[PET-OMat-S (machine-learned potential)] InAlN2 (space group P3m1): elastic constant C44 = 69.16 GPa
[r2SCAN] Y2TaNbO8 (yttrium tantalum niobium oxide) (space group C2, #5), +3% axial strain in the [010] direction: energy relative to the unstrained cell = 6.507 meV/atom, uniaxial stress, positive in tension = 5.616 GPa
[PBEsol+SOC] HfNbTe4 (hafnium niobium telluride), two-dimensional structure: work function = 4.6 eV
[LDA (VWN)] Mn3Ge (space group P63/mmc): magnetic moment = 1.1 μB/atom [experiment: Mn3Ge (D0_22, I4/mmm): saturation moment per atom 0.23 μB (298 K, composition Mn3.4Ge)]
[PBE+U] Eu-Ni-Tl compound Eu2Ni2Tl (space group P4/mbm, #127): largest spin moment on one atom = 6.740 μB
[PET-OMat-S (machine-learned potential)] MgBe2P2 (magnesium beryllium phosphide) (space group P-3m1, #164) (remark: without LO-TO splitting): highest zone-center phonon = 503 cm-1
[LDA] Cu-Zn-Bi compound Cu6ZnBi (space group Pmm2, #25), -1% isotropic strain within the (010) plane: density of states within about 0.2 eV of the Fermi level = 0.288 states/eV per atom
[LAK] BaSr2Mn3O9 (barium strontium manganese oxide) (space group P-3m1, #164) (remark: not the ground state; doubtful): density of states within about 0.4 eV of the Fermi level = 0.125 states/eV per atom, spin polarisation near the Fermi level = 15.18 %
[PET-OMAD-S (machine-learned potential)] Ba3Al2Si2 (barium aluminum silicide) (space group Immm, #71): volume = 30 Å³/atom [experiment: volume 29.86 Å³/atom (diffraction)]
[WC] γ-HTi (space group P42/mmc, #131), -2.4% isotropic strain within the (001) plane: volume = 9 Å³/atom
[PBEsol] khatyrkite (Al2Cu), +2% isotropic strain within the (001) plane (remark: doubtful: the k-mesh, or the interpolation on it, may be too coarse): density of states within about 0.2 eV of the Fermi level = 0.325 states/eV per atom
[GFN1-xTB (tight binding)] ordered W0.75Mo0.25Se2 (space group P-6m2, #187): volume = 19 Å³/atom
[HSEsol] Zr4S7Se (space group Pm): calculated band gap = 1.3 eV
[MACE-MPA-0 (machine-learned potential)] C14 Fe2Ti, +2% isotropic strain within the (11-20) plane: volume = 13 Å³/atom [experiment: unstrained Fe2Ti (P63/mmc): volume 12.89 Å³/atom (diffraction)]
[PET-OMat-S+D3(BJ) (machine-learned potential)] ordered In0.75Ga0.25Se (space group Cm, #8), +3.6% axial strain in the [010] direction: volume = 29 Å³/atom
[PET-MAD-S 1.6 (machine-learned potential)] ordered Si0.5Ge0.5O2 (space group I41md, #109), +2% axial strain in the [001] direction: volume = 9 Å³/atom
[LAK] CsNaTa2O6 (cesium sodium tantalum oxide) (space group P4/mmm, #123): calculated band gap = 2.7 eV
[PBE] CaCoNiAs2 (calcium cobalt nickel arsenide) (space group I-4m2, #119): density of states within about 0.2 eV of the Fermi level = 0.737 states/eV per atom, spin polarisation near the Fermi level = -35.37 %, largest spin moment on one atom = 0.719 μB
[SevenNet-0 (machine-learned potential)] MoSe2, sheet, +2.4% uniaxial strain in its plane, at right angles to a shortest lattice vector, other dimensions held: energy relative to the unstrained cell = 4.891 meV/atom, uniaxial stress, positive in tension = 2.037 N/m
[PET-OMAD-S (machine-learned potential)] In2PSb (space group P3m1): formation energy = -0.1 eV/atom
[LDA] Y2InAlN4 (yttrium indium aluminum nitride) (space group P2/m, #10): calculated band gap = 1.4 eV
[LDA] BaAlGe (barium aluminum germanide) (space group P-6m2, #187): calculated band gap = 0.0 eV [experiment: band gap 0 eV (a metal, no gap)]
[PBEsol] ThTiB4 (thorium titanium boride) (space group Cmmm, #65): formation energy = -0.7 eV/atom
[PBEsol] CsCuMoS4 (cesium copper molybdenum sulfide) (space group F-43m, #216): lowest optical phonon at the zone centre (negative if imaginary) = -79.74 cm⁻¹